[DFT (LDA)] trigonal Sn5Cu2AgAu4 (P3m1, no. 156), Ga-on-Au substitution (Ga_Au) (site 2 of 4), 1/12 substitution: N(E) within ~0.4 eV of EF = 0.386 states/eV per atom
[hybrid DFT (HSE06)] fcc nickel (remark: doubtful: the cells may be in different spin or electronic states, so their differences needn't come from the stated change): N(E) within ~0.4 eV of EF = 0.655 states/eV per atom, near-EF spin polarization = -76.59 %, largest atomic spin magnetic moment = 0.957 μ_B [experiment: ordered moment 0.62 μB (for Ni, neutron scattering)]